* orthorhombic Al10Fe2Y [Cmcm]: LDA shear modulus 75 GPa, Young's modulus 186 GPa
* orthorhombic lithium metahafnate [Cmmm], temperature: 300, mass of: Li, mass: 39.1: Boltzmann equation in the hybrid HSE06, with Li's mass set to 39.1 mean lattice thermal conductivity at 300 K by the Boltzmann equation in HSE06, with one element's mass changed 7.23 W/(m K), lattice thermal conductivity in its best direction at 300 K by the Boltzmann equation in HSE06, with one element's mass changed 9.27 W/(m K), lattice thermal conductivity in its worst direction at 300 K by the Boltzmann equation in HSE06, with one element's mass changed 3.93 W/(m K), ratio of the best direction's lattice thermal conductivity to the worst's at 300 K by the Boltzmann equation in HSE06, with one element's mass changed 2.36, mean lattice thermal conductivity with one isotope of each element at 300 K by the Boltzmann equation in HSE06, with one element's mass changed 7.28 W/(m K), mean width of the phonons, as a share of their frequency, at 300 K by the Boltzmann equation in HSE06, with one element's mass changed 4.72 %
* Ta2Ni3Si [P63/mmc]: r²SCAN, for the best-conducting or the mean polarisation (remark: above a zero of ε1 at 1.88 eV that is too damped to count) energy of the lowest plasmon for the best-conducting or the mean polarisation 21.59 eV
* orthorhombic MnK2Te2 [Ibam]: r2SCAN density 3.54 g/cm³, energy above competing phases -39 meV/atom, cohesive energy 2.99 eV/atom
* BiClF2 [Cmcm]: r²SCAN+rVV10 bulk modulus 71 GPa
* orthorhombic FeCu2SiSe4 [Pmn2_1]: r2SCAN density 5.18 g/cm³, energy above competing phases 27 meV/atom, cohesive energy 3.77 eV/atom
* triclinic GaCo4Fe7(12-1) [P-1]: r2SCAN surface energy 2.43 J/m2
* Ca3CdTe4 [P-43m]: DD-r²SCANH with spin-orbit coupling calculated band gap 3.25 eV
* tetragonal cadmium diphosphide: r²SCAN+rVV10 lattice thermal conductivity along a at 300 K by the Boltzmann equation in r2SCAN 8.43 W/(m K), lattice thermal conductivity along b at 300 K by the Boltzmann equation in r2SCAN 8.43 W/(m K), lattice thermal conductivity along c at 300 K by the Boltzmann equation in r2SCAN 7.22 W/(m K), free path beyond which half of the heat is carried at 300 K by the Boltzmann equation in r2SCAN 294.4 nm, mean lattice thermal conductivity with one isotope of each element at 300 K by the Boltzmann equation in r2SCAN 8.19 W/(m K), share of the heat-carrying phonons' scattering that is by four-phonon collisions at 300 K by the Boltzmann equation in r2SCAN 8.0 %; vs lab value: thermal conductivity 15 W/(m K) (single crystal, 300 K)
* rhombohedral CuGeAsTe [R3m]: Ziman's formula (on r²SCAN's electron-phonon coupling, with PBEsol's spin-orbit correction) rise of the phonon-limited resistivity with temperature at 300 K in r2SCAN, with any correction for spin-orbit coupling 0.356 % per K
* double perovskite barium indium niobate: HSE06 calculated least direct gap 5.25 eV, density 6.76 g/cm³, energy above competing phases -55 meV/atom
* orthorhombic zirconium digermanide [Cmcm]: isotropic Eliashberg theory in PBEsol superconducting temperature by isotropic Eliashberg theory 0.0 K; vs lab value: superconducting temperature 0.3 K (oC12 (ZrSi2))
* tetragonal CdCa4O5 [I4/m], temperature: 300, mass of: Cd, mass: 65.4: Boltzmann equation in PET-MAD, on a structure that the potential relaxed and DFT didn't, with Cd's mass set to 65.4 share of the lattice thermal conductivity that is tunnelling between modes at 300 K by the Boltzmann equation in a learned potential, with one element's mass changed 6.46 %, share of the heat-carrying phonons' scattering that is by four-phonon collisions at 300 K by the Boltzmann equation in a learned potential, with one element's mass changed 7.8 %, free path beyond which half of the heat is carried at 300 K by the Boltzmann equation in a learned potential, with one element's mass changed 41.4 nm, lattice thermal conductivity along a at 300 K by the Boltzmann equation in a learned potential, with one element's mass changed 8.94 W/(m K), lattice thermal conductivity along b at 300 K by the Boltzmann equation in a learned potential, with one element's mass changed 8.94 W/(m K), lattice thermal conductivity along c at 300 K by the Boltzmann equation in a learned potential, with one element's mass changed 9.60 W/(m K)
* monoclinic trivanadium pentoxide [P2/c]: r²SCAN+U calculated Kane energy of the transition across the least direct gap 0.00 eV, calculated height of the onset of absorption above the band gap 0.17 eV, birefringence at 589 nm 0.206, refractive index at 589 nm 2.01
* tetragonal InCu8(110) [I4/mmm]: r2SCAN surface energy 1.32 J/m2
* hexagonal CuScSi [P-62m]: r2SCAN plasma energy in r2SCAN 2.19 eV, resistivity at 300 K of a square wire 8 nm wide in r2SCAN 37.1 μΩ cm, phonon-limited resistivity at 77 K by Ziman's formula in r2SCAN 3.31 μΩ cm, Drude lifetime of the electrons at 300 K in r2SCAN 35.1 fs, rise of the phonon-limited resistivity with temperature at 300 K in r2SCAN 0.394 % per K, ratio of the highest to the lowest resistivity by direction in r2SCAN 2.42
* hexagonal Nb3Ba5O13 [P6_3/m]: r2SCAN lowest optical vibration 28 cm⁻¹
* Cu2Ga2TeSe3 [C2]: phonons at Γ and the response to a field (r²SCAN) static permittivity, as AMSET was given it 12.6, polar phonon's effective energy 28 meV
* rhombohedral Ac4N3 [R-3m]: r2SCAN energy of formation -1.11 eV/atom
* GaAlP2 [P-4m2]: r2SCAN lattice thermal conductivity along a at 300 K by the Boltzmann equation in r2SCAN 57.24 W/(m K), lattice thermal conductivity along b at 300 K by the Boltzmann equation in r2SCAN 57.24 W/(m K), lattice thermal conductivity along c at 300 K by the Boltzmann equation in r2SCAN 43.31 W/(m K), free path beyond which half of the heat is carried at 300 K by the Boltzmann equation in r2SCAN 324.5 nm, mean lattice thermal conductivity with one isotope of each element at 300 K by the Boltzmann equation in r2SCAN 54.08 W/(m K), share of the heat-carrying phonons' scattering that is by four-phonon collisions at 300 K by the Boltzmann equation in r2SCAN 5.8 %
* Ho2NiSi [Amm2], spin-orbit: if heavy: anisotropic Eliashberg theory in r²SCAN superconducting temperature by anisotropic Eliashberg theory in r2SCAN, with any correction for spin-orbit coupling 0.1 K
* monoclinic Au2SrSb2 [P2_1/m]: r²SCAN+rVV10 energy of formation -0.57 eV/atom
* argyrodite Ag8GeS6: r2SCAN bulk modulus 50 GPa
* Mg3MoO6 [R3]: r2SCAN density 4.22 g/cm³, energy above competing phases 43 meV/atom, cohesive energy 5.42 eV/atom
* orthorhombic Sc2SiTe(010) [Cmcm]: r2SCAN surface energy 0.10 J/m2
* tetragonal Al3PtAc [I4mm]: the bands' velocities (r²SCAN, with PBEsol's spin-orbit correction) plasma energy in r2SCAN, with any correction for spin-orbit coupling 4.36 eV
* PrY3Zn2 [P21/m]: r2SCAN density 5.55 g/cm³, energy above competing phases 24 meV/atom, states at Fermi level 0.43 per eV per atom
* zircon-type scandium orthovanadate, temperature: 300: Boltzmann equation in the hybrid HSE06 mean lattice thermal conductivity at 300 K by the Boltzmann equation in HSE06 3.49 W/(m K), lattice thermal conductivity in its worst direction at 300 K by the Boltzmann equation in HSE06 3.30 W/(m K), ratio of the best direction's lattice thermal conductivity to the worst's at 300 K by the Boltzmann equation in HSE06 1.09, mean width of the phonons, as a share of their frequency, at 300 K by the Boltzmann equation in HSE06 4.53 %, share of the lattice thermal conductivity that is tunnelling between modes at 300 K by the Boltzmann equation in HSE06 22.12 %
* tetragonal ordered Hg0.8Cd0.2Se [I-4m2]: r2SCAN bulk modulus 50 GPa
* orthorhombic In2CdCu2Se5(101) [C222_1]: r2SCAN surface energy 0.40 J/m2
* monoclinic Fe2MgCu3O8 [C2/m]: r²SCANh volume 10.1 Å³/atom
* monoclinic Ni5Fe2Zr2(001) [C2/m]: r2SCAN work function 4.62 eV